First-principles data

- AgNb5 (space group Cmmm), +3% uniaxial strain along [100]: DFT (LDA) electronic DOS in a window of about ±0.2 eV centered on the Fermi energy 0.966 states/eV per atom
- Au2LaPt (space group I4/mmm): mBEEF electronic DOS in a window of about ±0.2 eV centered on the Fermi energy 0.394 states/eV per atom, mean Fermi speed 5.387 10⁵ m/s
- IrNiW6 (space group Pm-3), on the lattice of Nb6IrNi: rev-vdW-DF2 electronic DOS in a window of about ±0.2 eV centered on the Fermi energy 1.327 states/eV per atom
- Rh3Zn (space group P4/mmm): DFT (PBEsol) electronic DOS in a window of about ±0.2 eV centered on the Fermi energy 1.124 states/eV per atom, direction-averaged Drude plasma frequency 5.829 eV, basal-plane Drude plasma energy ħω_p 6.324 eV, Drude plasma energy ħω_p along the c axis 4.686 eV, (ρλ)_avg over directions 6.910 10⁻¹⁶ Ω m², basal-plane ρλ 6.036 10⁻¹⁶ Ω m²
- CaF2-type nickel disilicide, +3% uniaxial strain along [110], other dimensions held: DFT (r2SCAN) electronic DOS in a window of about ±0.2 eV centered on the Fermi energy 0.279 states/eV per atom, mean Fermi speed 6.645 10⁵ m/s, direction-averaged Drude plasma frequency 5.450 eV, (ρλ)_avg over directions 13.51 10⁻¹⁶ Ω m², energy difference ΔE with respect to the unstrained lattice 8.527 meV per atom, uniaxial stress σ (positive in tension) 7.003 GPa; vs observed: unstrained NiSi2 (Fm-3m): plasma energy 4.6 eV
- AuBa2Cu (space group P4/mmm): DFT (PBEsol) electronic DOS in a window of about ±0.2 eV centered on the Fermi energy 0.879 states/eV per atom, G_H 14.43 GPa, isotropic Young's modulus in the Voigt–Reuss–Hill (VRH) scheme 37.72 GPa, elastic modulus C11 51.47 GPa, elastic modulus C12 23.50 GPa, elastic modulus C13 22.81 GPa
- ordered Sn0.25Ge0.75 (space group R-3m): DFT (LDA) electronic DOS in a window of about ±0.2 eV centered on the Fermi energy 0.034 states/eV per atom
- IrRh3 (space group P4/mmm): DFT (r2SCAN) electronic DOS in a window of about ±0.2 eV centered on the Fermi energy 1.139 states/eV per atom, mean Fermi speed 5.127 10⁵ m/s, direction-averaged Drude plasma frequency 9.208 eV, basal-plane Drude plasma energy ħω_p 9.311 eV, Drude plasma energy ħω_p along the c axis 8.999 eV, (ρλ)_avg over directions 3.911 10⁻¹⁶ Ω m²
- AsHf4N2Sn (space group P-6m2): DFT (LDA) electronic DOS in a window of about ±0.2 eV centered on the Fermi energy 0.298 states/eV per atom
- ordered GeS0.8Te0.2 (space group I-4m2): DFT (PBEsol) electronic DOS in a window of about ±0.2 eV centered on the Fermi energy 0.368 states/eV per atom
- Pd2Ta (space group Immm), -2.25% uniaxial strain along [001]: DFT (PBEsol) electronic DOS in a window of about ±0.2 eV centered on the Fermi energy 0.588 states/eV per atom, mean Fermi speed 5.361 10⁵ m/s, energy difference ΔE with respect to the unstrained lattice 6.847 meV per atom, uniaxial stress σ (positive in tension) -6.628 GPa
- AgCa3In2 (space group P4/mmm): HSEsol (remark: doubtful) electronic DOS in a window of about ±0.2 eV centered on the Fermi energy 0.401 states/eV per atom
- Ru2Al3 (space group I4/mmm): rev-vdW-DF2 electronic DOS in a window of about ±0.2 eV centered on the Fermi energy 0.271 states/eV per atom
- ReS2Se2W (space group Cm): r2SCAN+SOC electronic DOS in a window of about ±0.2 eV centered on the Fermi energy 0.404 states/eV per atom
- Al2CuPt3Y2 (space group P3m1): TM electronic DOS in a window of about ±0.2 eV centered on the Fermi energy 0.532 states/eV per atom
- NiTi martensite, +1% uniaxial strain along [100]: DFT (LDA) electronic DOS in a window of about ±0.2 eV centered on the Fermi energy 0.772 states/eV per atom, mean Fermi speed 1.977 10⁵ m/s, energy difference ΔE with respect to the unstrained lattice 0.405 meV per atom, uniaxial stress σ (positive in tension) 0.983 GPa
- Ge2STe (space group I-42d): AM05 electronic DOS in a window of about ±0.2 eV centered on the Fermi energy 0.375 states/eV per atom
- ordered Cd0.5Zn0.5SnBi2 (space group I-4), at 4.5 GPa: DFT (PBEsol) electronic DOS in a window of about ±0.2 eV centered on the Fermi energy 0.086 states/eV per atom
- MgPdTe (space group F-43m): MS2 electronic DOS in a window of about ±0.2 eV centered on the Fermi energy 0.082 states/eV per atom
- Mn3Rh (space group Pm-3m), +0.75% biaxial strain in the (001) plane: DFT (PBEsol) (remark: doubtful) electronic DOS in a window of about ±0.2 eV centered on the Fermi energy 0.907 states/eV per atom, mean Fermi speed 3.647 10⁵ m/s, spin polarization near the Fermi level -9.70 %, largest on-site spin moment 2.415 μ_B, energy difference ΔE with respect to the unstrained lattice -99.76 meV per atom, mean in-plane normal stress in the tension-positive convention -4.628 GPa; vs observed: unstrained Mn3Rh (phase not stated): ordered moment 3.6 μB (for Mn, 77 K, neutron diffraction)
- Mo2Nb3Ru (space group P4/mmm), on the lattice of V3Mo2Ru: DFT (PBEsol) electronic DOS in a window of about ±0.2 eV centered on the Fermi energy 0.567 states/eV per atom, direction-averaged Drude plasma frequency 6.889 eV, basal-plane Drude plasma energy ħω_p 7.348 eV, Drude plasma energy ħω_p along the c axis 5.864 eV, (ρλ)_avg over directions 7.578 10⁻¹⁶ Ω m², basal-plane ρλ 6.782 10⁻¹⁶ Ω m²
- MgIr3 (space group Imm2), -0.75% biaxial strain in the (001) plane: DFT (r2SCAN) electronic DOS in a window of about ±0.2 eV centered on the Fermi energy 0.438 states/eV per atom, mean Fermi speed 5.922 10⁵ m/s, energy difference ΔE with respect to the unstrained lattice 2.571 meV per atom, mean in-plane normal stress in the tension-positive convention -3.906 GPa
- Ti2TaC3 (space group Immm): rMS-RPBEl electronic DOS in a window of about ±0.2 eV centered on the Fermi energy 0.257 states/eV per atom
- MgNb2Rh3 (space group P4/mmm): DFT (PBEsol) electronic DOS in a window of about ±0.2 eV centered on the Fermi energy 0.877 states/eV per atom, G_H 69.67 GPa, isotropic Young's modulus in the Voigt–Reuss–Hill (VRH) scheme 185.0 GPa, elastic modulus C11 261.1 GPa, elastic modulus C12 122.1 GPa, elastic modulus C13 150.0 GPa
- AgTlSe2 (space group R-3m): HISS electronic DOS in a window of about ±0.2 eV centered on the Fermi energy 0.292 states/eV per atom, mean Fermi speed 4.444 10⁵ m/s
- IrNiPt2Ta2Zn2 (space group C222), -0.8% biaxial strain in the (001) plane: DFT (PBEsol) electronic DOS in a window of about ±0.2 eV centered on the Fermi energy 0.605 states/eV per atom, energy difference ΔE with respect to the unstrained lattice 2.465 meV per atom, mean in-plane normal stress in the tension-positive convention -3.486 GPa
- CdF6NaRb (space group P312), +1.5% shear strain between [11-20] and [0001]: DFT (PBEsol) electronic DOS in a window of about ±0.2 eV centered on the Fermi energy 1.217 states/eV per atom, energy difference ΔE with respect to the unstrained lattice 0.133 meV per atom, tangential stress 0.153 GPa
- MoNb2Zr (space group P4/mmm): LAK electronic DOS in a window of about ±0.2 eV centered on the Fermi energy 1.232 states/eV per atom, mean Fermi speed 3.975 10⁵ m/s
- Al4CoGe2La (space group R-3m): DFT (r2SCAN) electronic DOS in a window of about ±0.2 eV centered on the Fermi energy 0.361 states/eV per atom
- FeB-type TiSi (space group Pnma), +2.25% shear strain between [100] and [010]: hybrid DFT (HSE06) electronic DOS in a window of about ±0.2 eV centered on the Fermi energy 0.180 states/eV per atom, energy difference ΔE with respect to the unstrained lattice 3.683 meV per atom, tangential stress 3.604 GPa
- Ru3W (space group Pm-3m): DFT (r2SCAN) electronic DOS in a window of about ±0.2 eV centered on the Fermi energy 0.850 states/eV per atom, mean Fermi speed 5.121 10⁵ m/s, direction-averaged Drude plasma frequency 7.639 eV, (ρλ)_avg over directions 5.617 10⁻¹⁶ Ω m²
- NiCu4 (space group I4/m), +2.4% biaxial strain in the (001) plane: hybrid DFT (HSE06) electronic DOS in a window of about ±0.2 eV centered on the Fermi energy 0.297 states/eV per atom, energy difference ΔE with respect to the unstrained lattice 6.185 meV per atom, mean in-plane normal stress in the tension-positive convention 3.001 GPa